Simulation summary

La2OS2 (P21/c, monoclinic) by DD-RSH-CAM with spin-orbit coupling => computed energy band gap 3.74 eV
BaZnGa (P-6m2, hexagonal) by r2SCAN => computed energy band gap 0.00 eV
Ho2PbC (P63/mmc, hexagonal) by r2SCAN (remark: 4f levels left out) => computed energy band gap 0.00 eV
HfB2O5 (P21/c, monoclinic) by r2SCANh => computed energy band gap 5.97 eV
AgAl3As2Te2 (P-4m2, tetragonal) by an optimally tuned hybrid with spin-orbit coupling => computed energy band gap 1.86 eV
Bi2Sn2Te5 (P-3m1, trigonal) by HSE06 => computed energy band gap 0.81 eV
Mg2ScSbO6 (R3, rhombohedral) by DD-RSH-CAM with spin-orbit coupling => computed energy band gap 7.28 eV
Be2GeSiN4 (Pc) by DD-r2SCANH with spin-orbit coupling => computed energy band gap 6.95 eV
alpha-magnesium sesquicarbide by HSE06 => computed energy band gap 2.43 eV
BaSr2O3 (P-3m1, trigonal) by HSE06 => computed energy band gap 4.15 eV
Ca4Nb2O9 (P21/c, monoclinic) by HSE06 => computed energy band gap 5.03 eV
La2CuInS5 (Pnma, orthorhombic) by HSE06 => computed energy band gap 1.93 eV
ScZr2N3 (C2/m, monoclinic) by r2SCAN => computed energy band gap 0.00 eV
alpha-lead(II) oxide (P4/nmm, tetragonal) by HSE06 => computed energy band gap 1.89 eV [observed: band gap 1.9 eV (litharge (α, tetragonal))]
zircon (ZrSiO4) by an optimally tuned hybrid with spin-orbit coupling => computed energy band gap 7.58 eV [observed: band gap 7.1 eV (estimate from synchrotron-excited luminescence spectra)]
Y4NiS3 (R-3m, rhombohedral) by r2SCAN => computed energy band gap 0.00 eV